1. CaMgSi2N4 [I-4]: AFQMC cohesive energy 5.360 eV/atom
2. CaLaInSn [F4̄3m, no. 216]: DFT-r2SCAN lattice constant a 7.810 Å, density 5.752 g/cm³, mean distance to the nearest neighbour 3.382 Å
3. CdHfN₂ [R3̄m, no. 166]: DFT-r2SCAN volume 13 Å³ per atom
4. Nb₅In [P4/mmm, no. 123]: optB88-vdW density of states within about 0.2 eV of the Fermi level 0.818 states/eV per atom
5. SnSeS [I2₁2₁2₁, no. 24]: DFT-r2SCAN mean electronic relative permittivity 5.608, long-wavelength refractive index (mean over directions) 2.368
6. LaBiAl₂O₆ [Imm2, no. 44], +1.5% uniaxial strain along [100]: DFT-HSE06 lattice constant a 5.446 Å, lattice constant b 7.482 Å, lattice constant c 5.418 Å, density 7.490 g/cm³, mean distance to the nearest neighbour 1.976 Å, shortest distance from Bi to its first shell of neighbours 2.340 Å
7. BiSCl [P6₃mc, no. 186]: rev-vdW-DF2 volume 28 Å³ per atom; vs experiment: BiSCl (Pnma): volume = 25.33 Å³/atom (diffraction)
8. Y₃Ru₂Cd [P4/mmm, no. 123]: DFT-r2SCAN resistivity times mean free path, ρλ (along c) 13.26 10⁻¹⁶ Ω m²